DFT results

formula  symmetry  case  method  remark  result  measured
α-SnO  -  +1% biaxial strain in the (001) plane  LDA  -  density of states within about 0.2 eV of the Fermi energy 0.069 states/eV per atom; energy relative to the unstrained structure 1.675 meV per atom; average in-plane normal stress (+ tensile, − compressive) 1.816 GPa  -
SbInSe$_{2}$Te  R3m, No. 160  -  PET-OMAD-S+D3(BJ) (machine-learned potential)  without LO-TO splitting  highest-frequency Γ mode without LO–TO splitting 192 cm⁻¹  -
Pb$_{2}$SnTiS$_{6}$  Fm-3m, No. 225  -  PET-MAD-S 1.6 (machine-learned potential)  doubtful: it includes the strain energy of another functional's geometry  energy per atom referenced to the Pmm2 structure 181.8 meV per atom  -
MnNi$_{2}$Cu  Cmmm, No. 65  -0.5% uniaxial strain along [100]  LDA  -  highest spin magnetic moment among all atomic sites 2.592 Bohr magnetons; energy relative to the unstrained structure 0.184 meV per atom; uniaxial stress σ (positive in tension) -1.198 GPa  -
MgCaZn$_{2}$O$_{4}$  P-42m, No. 111  -  SevenNet-0 (machine-learned potential)  -  formation energy from the elements -2.06 eV/atom  -
Ta$_{2}$ReMoSe$_{8}$  P3m1, No. 156  -  PBE+D3(BJ)  -  magnetic moment 0.04 Bohr magnetons per atom  -
WMoO$_{6}$  Pmma, No. 51  Pmma order with 67% unlike pairs  HSE06@PBE  -  calculated energy gap 1.84 eV  -
WMo$_{2}$  P-3m1, No. 164  +0.5% biaxial strain in the (0001) plane  EAM (force field)  without LO-TO splitting  highest-frequency Γ mode without LO–TO splitting 251 cm⁻¹  -
GaAl$_{5}$P$_{6}$  Pm, No. 6  -  PBEsol  -  V/N 20.4 Å³ per atom  -
InGaAsSb  P3m1  +0.8% biaxial strain in the (10-10) plane  LDA  -  c-axis lattice parameter 7.118 Å; density 5.687 g/cm³; mean nearest-neighbour distance 2.585 Å; distance from indium to the closest atom in its first coordination shell 2.615 Å; maximum first-shell In–neighbour separation r$_{max}$ 2.711 Å; ε$_{⊥}$ (normal to the (10-10) plane) -0.651 %  -
α′-NaV$_{2}$O$_{5}$  -  -  PBEsol  -  a-axis lattice constant 3.583 Å; cell parameter along the b axis 11.28 Å; c-axis lattice parameter 4.844 Å; density 3.476 g/cm³; mean nearest-neighbour distance 1.819 Å; distance from vanadium to the closest atom in its first coordination shell 1.620 Å  a = 11.316, b = 3.611, c = 4.797 Å (alpha' high-temperature orthorhombic, 300 K, X-ray diffraction, on the paper's own axes); NaV2O5 (α', Pmn21): density = 3.47 g/cm³ (X-ray density from lattice constants)
Mg$_{3}$N$_{2}$O$_{8}$  P2$_{1}$/c, No. 14  +1% uniaxial strain along [001]  PBE  -  energy relative to the unstrained structure 0.267 meV per atom; uniaxial stress σ (positive in tension) 1.135 GPa  -
Al$_{4}$HfZrC$_{5}$  R3m, No. 160  -  SevenNet-l3i5 (machine-learned potential)  -  formation energy from the elements -0.44 eV/atom  -
CdZnSn$_{2}$O$_{6}$  R3, No. 146  +0.5% biaxial strain in the (0001) plane  PBE  -  a-axis lattice constant 5.506 Å; c-axis lattice parameter 14.64 Å; density 6.627 g/cm³; mean nearest-neighbour distance 2.092 Å; distance from cadmium to the closest atom in its first coordination shell 2.237 Å; maximum first-shell Cd–neighbour separation r$_{max}$ 2.510 Å  -
wurtzite LiBr  P63mc  -4.5% uniaxial strain along [1-100], other dimensions held  r2SCAN  -  calculated energy gap 5.67 eV  unstrained LiBr (NaCl structure, Fm-3m): band gap = 7.6 eV
delta-GaSe  P63mc  -  HSE06@PBE  -  calculated E$_{g}$^dir 1.544 eV  GaSe (P63mc): band gap = 3.0 eV (film, 2 layers, 77 K, scanning tunnelling spectroscopy)
PdIr  R-3m, No. 166  +1.2% biaxial strain in the (0001) plane  PBE  -  V/N 15.0 Å³ per atom  -
Na$_{3}$AsS$_{4}$  P-42$_{1}$c, No. 114  +1.2% biaxial strain in the (100) plane  PBE+D3(BJ)  -  calculated E$_{g}$^dir 1.182 eV  -
InGaSe$_{2}$  P3m1, No. 156  +1.5% biaxial strain in the (0001) plane  r2SCAN+D3(BJ)  -  V/N 27.6 Å³ per atom  -
InGaY$_{2}$N$_{4}$  P-42m, No. 111  -  PBE+D2  doubtful: it includes the strain energy of another functional's geometry  formation energy from the elements -0.81 eV/atom  -
villiaumite (NaF)  -  -  HSE06@PBE  -  calculated E$_{g}$^dir 8.509 eV  band gap = 11.0 eV
Si$_{4}$GeSn$_{3}$  Cmm2, No. 35  -  r2SCAN  -  maximum first-shell Ge–neighbour separation r$_{max}$ 2.634 Å  -
gamma-Ge$_{3}$N$_{4}$  -  -  r2SCAN+D3(BJ)  -  calculated E$_{g}$^dir 2.334 eV  -
SiO$_{2}$  Imma, No. 74  +0.8% biaxial strain in the (100) plane  CHGNet 0.3.0 (machine-learned potential)  without LO-TO splitting  highest-frequency Γ mode without LO–TO splitting 1191 cm⁻¹  unstrained SiO2 (rutile (stishovite), P42/mnm): highest zone-centre phonon = 967 cm⁻¹ (Raman scattering)
cubic NaTaO$_{3}$  -  -  PBE  -  density 6.634 g/cm³; mean nearest-neighbour distance 2.155 Å; a-axis lattice constant 3.980 Å; average Na-site bond length (12 nearest neighbors) 2.814 Å  a = 3.881 Å (perovskite); NaTaO3 (perovskite type, Pnma): density = 7.119 g/cm³ (X-ray cell volume)
BaNCTeCl  P2$_{1}$/m, No. 11  +1.2% biaxial strain in the (100) plane  mBJ  -  m$_{e}$* 2.07 mₑ  -
wurtzite SiC  -  started as wurtzite  vdW-DF-cx  doubtful: it includes the strain energy of another functional's geometry  formation energy from the elements -0.28 eV/atom  SiC (cubic, beta, F-43m): formation enthalpy = -65.3 kJ/mol (298.15 K)
ScInAl2N4  P-42m  -  PBEsol  -  K$_{0}$ 168 GPa  -
NiAs-type CrTe  P63/mmc  +2% biaxial strain in the (0001) plane  PET-OMat-S (machine-learned potential)  not the ground state  V/N 23.8 Å³ per atom  unstrained CrTe (P63/mmc): volume = 21.31 Å³/atom (diffraction)
MgZnO$_{2}$  P3m1, No. 156  -  PBEsol  -  orientationally averaged electronic relative permittivity ε$_{r}$,∞ 3.770  -
SnSi2O6  C2  -0.8% biaxial strain in the (001) plane  PBEsol  -  energy relative to the unstrained structure 0.721 meV per atom; average in-plane normal stress (+ tensile, − compressive) -0.470 GPa  -
PbO2  P42/mnm  on the lattice of CrO2  PBEsol  -  calculated E$_{g}$^dir 2.124 eV  -